| compound | space group | case | measured | method | remark | result |
|---|---|---|---|---|---|---|
| orthorhombic Ni1 Pt3 W2 | Pmm2 | - | - | r²SCAN | - | E_f -0.27 eV atom⁻¹ |
| CdCO3·H2O | C2/c | - | - | r2SCAN+rVV10 | - | density 4.02 g/cc; formation energy with respect to competing phases 64 meV atom⁻¹; cohesive energy E_c 4.44 eV atom⁻¹ |
| cubic Na2 P1 Pd3 | P4332 | - | - | RPBE | - | energy of hydrogen adsorption with the revised Perdew–Burke–Ernzerhof (RPBE) functional -0.91 eV |
| monoclinic Cu8 O9 Pd1 | C2/c | (110)-oriented surface, slab: large | - | the study of adsorption in HSE06 (starting from r2SCAN's structures) | - | HSE06 adsorption energy of OH 0.65 eV |
| MAX-phase Ti2GaC | - | - | - | r²SCAN | - | density 5.41 g/cc; formation energy with respect to competing phases -18 meV atom⁻¹; cohesive energy E_c 5.80 eV atom⁻¹; N(E_F) 0.31 per eV per atom |
| orthorhombic silicon diselenide (SiSe2) | Fdd2 | - | SiSe2 (Ibam): volume = 28.28 Å³/atom (diffraction) | r2SCAN+rVV10 | - | volume per atom 27.5 Å³ per atom |
| hexagonal C6 Ge1 Li2 Zn1 | P-6m2 | (0001)-oriented surface | - | r²SCAN | - | surface energy σ 0.06 J/m² |
| BaTb2Rh3Ir3 | P-3m1 | - | - | a learned potential, on a structure that the potential relaxed and DFT didn't | - | volume after relaxation with a machine-learning interatomic potential instead of DFT 18.30 Å³ per atom; ΔE_f with both energy and relaxation from an ML potential instead of DFT -0.562 eV atom⁻¹; machine-learned force field energy above the hull of competing phases (MLFF-optimised geometry, not optimised by DFT) 16 meV atom⁻¹ |
| tetragonal Al3 C4 Y5 | P4/mbm | - | - | r²SCAN | - | volume per atom 17.4 Å³ per atom |
| hexagonal neodymium hydroxide | - | - | - | HSE06 | 4f levels left out | calculated band gap E_g 5.43 eV |
| orthorhombic Bi1 Li2 O6 Sb1 | P2221 | - | - | HSE06 | - | calculated band gap E_g 2.73 eV |
| LiBa2AlSi2 | P-4m2 | - | - | r2SCAN+rVV10 | - | surface energy γ of the lowest-energy face in its most stable termination 0.35 J/m²; Φ (lowest-energy face, lowest-energy termination) 1.85 eV |